Calculated properties

Crystal  Symmetry  System  Method  Remark  Result  expt.
ordered In0.5Al0.5P0.5As0.5  R3m, #160  ε_biax = -1.5% in the (0001) plane, all other strains zero  GFN1-xTB (tight binding)  -  elastic strain energy 5.044 meV atom⁻¹; average in-plane normal stress (+ tensile, − compressive) -2.352 GPa  -
Co2NiSn  F-43m, #216  -  r2SCAN meta-GGA  -  magnetic moment 0.91 Bohr magnetons per atom  -
SiO2  R32, #155  -  DFT (PBE)  -  volume 16.4 Å³ per atom  SiO2 (P3221): volume = 12.56 Å³/atom (diffraction)
InAl2N3  Cm, #8  (010) biaxial strain, ε = -2.4%  MACE-MPA-0 (machine-learned potential)  -  volume 11.8 Å³ per atom  -
Ge  Ia-3  at 2.5 GPa  DFT (PBEsol)  -  theoretical band-gap energy 0.00 eV  -
MnFeCo2Ni4  C2/m, #12  -  MEAM (force field)  -  G_VRH 80.53 GPa; Hill-averaged Young's modulus 212.3 GPa; Poisson's ratio (Voigt–Reuss–Hill average) 0.318; longitudinal sound speed in the polycrystalline material 5.946 km/s; transverse sound velocity vt of the polycrystalline aggregate 3.070 km/s; elastic Debye temperature θD 456.6 K  -
Al  Fm-3m  -  DFT (PBEsol)  -  volume 16.0 Å³ per atom  volume = 16.41 Å³/atom (diffraction)
Ti3Al  P63/mmc  -  r2SCAN meta-GGA  -  lowest zone-center optical phonon frequency (negative if imaginary) 156.0 cm^-1  -
K3NaCuCl6  R-3m  -  HSE06 hybrid DFT  -  maximum spin magnetic moment on a single atom 0.519 Bohr magnetons  -
ordered In0.75Ga0.25  Cmmm, #65  (100) biaxial strain, ε = -3%  DFT (PBEsol)  -  theoretical band-gap energy 0.00 eV  -
Mn3RuGe4  R3, #146  under 4 GPa  DFT (PBEsol)  -  theoretical band-gap energy 0.00 eV  -
MoCoAl10  R-3, #148  -1% strain applied along the [1-100] axis  EAM (force field)  -  elastic strain energy 0.519 meV atom⁻¹; axial stress under uniaxial loading (tensile positive) -1.034 GPa  -
SnPtSe4  -  atomically thin sheet, under an in-plane biaxial strain of +0.75%  optB88-vdW  -  elastic strain energy 1.169 meV atom⁻¹; average in-plane stress σ2D (+ tensile, − compressive) 0.594 N/m  -
PbBiInTe4  I-4m2, #119  -  r2SCAN meta-GGA  -  formation enthalpy -0.24 eV per atom  -
NaAuF4  I4/mcm, #140  -  MS2  doubtful: it includes the strain energy of another functional's geometry  formation enthalpy -1.70 eV per atom  -
Mn2FeAs2O8  P21/c, #14  -  PBE+U  -  magnetic moment 0.00 Bohr magnetons per atom  -
Hf2TiSiO8  I-4m2  -  PET-OMat-S (machine-learned potential)  -  volume 11.7 Å³ per atom  -
alpha-CoI2  P-3m1  -  r2SCAN+rVV10  not the ground state; without LO-TO splitting  highest phonon wavenumber at q = 0 (without LO–TO splitting) 157 cm^-1  -
Hg2SeTe  P3m1  on the lattice of Cd2SeTe  PET-OMat-S (machine-learned potential)  -  G_VRH 12.62 GPa; Hill-averaged Young's modulus 34.35 GPa; elastic stiffness c11 59.38 GPa; elastic stiffness c12 35.84 GPa; elastic stiffness c13 27.55 GPa; elastic stiffness c33 68.35 GPa  -
AuO2  Fmmm, #69  initial structure: Fmmm, form 1  r2SCAN+rVV10  -  volume 15.6 Å³ per atom  -
Li2Ag4ZnPb  R-3m, #166  -  RPBE+D3+SOC  doubtful: it includes the strain energy of another functional's geometry  formation enthalpy -0.23 eV per atom  -
CsCl-type CoAl  -  -  DFT (PBEsol)  -  elastic stiffness c44 152.3 GPa; Poisson's ratio (Voigt–Reuss–Hill average) 0.246; longitudinal sound speed in the polycrystalline material 7.454 km/s; transverse sound velocity vt of the polycrystalline aggregate 4.325 km/s; elastic Debye temperature θD 637.7 K  Debye temperature = 630 K (calorimetric, adiabatic low-temperature calorimetry)
CoPdSi2  P21  -1.6% biaxial strain in the (001) plane  PET-OMat-S (machine-learned potential)  -  volume 12.5 Å³ per atom  -
hexagonal GeO2  -  -  DFT (PBEsol)  doubtful: it includes the strain energy of another functional's geometry  formation enthalpy -1.62 eV per atom  formation enthalpy = -131.7 kcal/mol (quartz type)
Al3PAsSb  Imm2, #44  -  MACE-MPA-0 (machine-learned potential)  without LO-TO splitting  highest phonon wavenumber at q = 0 (without LO–TO splitting) 374 cm^-1  -
ordered Cd0.2Mg0.8S0.6Se0.4  R3m, #160  -  DFT (PBEsol)  -  elastic Debye temperature θD 264.3 K  -
C40 WSi2  -  (0001) biaxial strain, ε = -3.6%  HSE06 hybrid DFT  -  theoretical Eg (direct) 1.156 eV  -
L10 CoPt  -  -  DFT (PBE)  -  density ρ 15.63 g/cm^3; mean nearest-neighbour (NN) spacing 2.663 Å; a-axis length 2.691 Å; c 3.726 Å; d_min(Pt–any atom) 2.663 Å  a = 2.691, c = 3.684 Å (diffraction); CoPt (phase not stated): density = 15.7 g/cm³ (X-ray density)
ordered Hf0.4Zr0.6N  R-3m, #166  +0.5% strain applied along the [010] axis  DFT (PBE)  -  density of states within about 0.2 eV of the Fermi energy 0.327 states/eV per atom; elastic strain energy 0.305 meV atom⁻¹; axial stress under uniaxial loading (tensile positive) 1.804 GPa  -
Fe6CoPt  P4/mmm  -3% uniaxial strain along [110]  DFT (PBE)  -  magnetic moment 2.28 Bohr magnetons per atom  -
CsCaF3  Pm-3m  on the lattice of CsPbF3  DFT (PBEsol)  -  me* 0.48 m₀  -
LiScS2  P3m1, #156  ε_biax = +2% in the (0001) plane, all other strains zero  PBE+D3(BJ)  -  elastic strain energy 4.538 meV atom⁻¹; average in-plane normal stress (+ tensile, − compressive) 1.908 GPa  -